First-principles data

According to r2SCAN+SOC, tetragonal DyIr2Si2 in I4/mmm has an electronic DOS in a window of about ±0.2 eV centered on the Fermi energy of 0.482 states/eV per atom, a maximum spin magnetic moment on a single atom of 4.560 μ_B and a maximum on-site orbital magnetic moment (absolute value) of 0.811 μ_B. Experiment gives it an ordered moment of 10 μB (for Dy, neutron diffraction and Mössbauer study).

According to r2SCAN, hexagonal Hf2CSb in P63/mmc has an electronic DOS in a window of about ±0.2 eV centered on the Fermi energy of 0.442 states/eV per atom.

According to HISS, the (110) surface plane of orthorhombic ordered La2AsTe0.5S0.5 in Imma (15.3 Å film) has an electronic DOS in a window of about ±0.2 eV centered on the Fermi energy of 0.380 states/eV per atom.

At the PBEsol level, orthorhombic CrGa2Sb2 in Ibam shows an electronic DOS in a window of about ±0.2 eV centered on the Fermi energy of 0.196 states/eV per atom, a spin polarization P close to the Fermi level of -1.47 % and a maximum spin magnetic moment on a single atom of 1.938 μ_B. Experiment gives CrGa2Sb2 (orthorhombic Iba2) an ordered moment of 1.5 μB (ceramic, for Cr, SQUID magnetometry).

At the r2SCAN level, the (10-10) surface of WMoRu6 in P-3m1 (9.4 Å film) shows an electronic DOS in a window of about ±0.2 eV centered on the Fermi energy of 0.864 states/eV per atom.

According to r2SCAN, monoclinic Fe2Pt4Ni3 in C2/m has an electronic DOS in a window of about ±0.2 eV centered on the Fermi energy of 0.761 states/eV per atom, a spin polarization P close to the Fermi level of -63.69 % and a maximum spin magnetic moment on a single atom of 3.377 μ_B.

According to r2SCAN, Y2Pd4Sn in R-3m has an electronic DOS in a window of about ±0.2 eV centered on the Fermi energy of 0.436 states/eV per atom.

According to HSE06, the (11-20) surface plane of rhombohedral BaLa2Pt in R-3m (10.6 Å film) has an electronic DOS in a window of about ±0.2 eV centered on the Fermi energy of 1.244 states/eV per atom.

According to HSE12, the (100) surface plane of monoclinic Mg2Zn3Al2 in C2/m (9.1 Å film) has an electronic DOS in a window of about ±0.2 eV centered on the Fermi energy of 0.206 states/eV per atom.

At the r2SCAN+SOC level, the (001) surface of Ca3RhCu in Pmmn (19.4 Å film) (remark: doubtful) shows an electronic DOS in a window of about ±0.2 eV centered on the Fermi energy of 0.441 states/eV per atom.

According to HSE06, tetragonal IrIn2 in I4/mcm has an electronic DOS in a window of about ±0.2 eV centered on the Fermi energy of 0.386 states/eV per atom.

According to LDA, the (110) surface plane of tetragonal VMn2Zn in P4/mmm (4.1 Å film) (remark: doubtful) has an electronic DOS in a window of about ±0.2 eV centered on the Fermi energy of 1.110 states/eV per atom, a spin polarization P close to the Fermi level of -43.72 % and a maximum spin magnetic moment on a single atom of 2.178 μ_B.

At the MS-B86bl level, the (10-10) surface of PtB in P-3m1 (10.6 Å film) shows an electronic DOS in a window of about ±0.2 eV centered on the Fermi energy of 0.248 states/eV per atom.

According to PBEsol, the (100) surface plane of tetragonal LaRuNiAs2 in P4/nmm (4.2 Å film) has an electronic DOS in a window of about ±0.2 eV centered on the Fermi energy of 0.922 states/eV per atom.

According to HSE06, a thin (101)-oriented layer of TaRu3Ge2 (about 11 Å thick (on the ordered crystal's own axes), with Pt for the outermost Ru) has an electronic DOS in a window of about ±0.2 eV centered on the Fermi energy of 0.282 states/eV per atom.

According to HSE12s, the (001) surface of PoSe3 in Im-3m (11.7 Å film) (remark: doubtful) has an electronic DOS in a window of about ±0.2 eV centered on the Fermi energy of 0.419 states/eV per atom.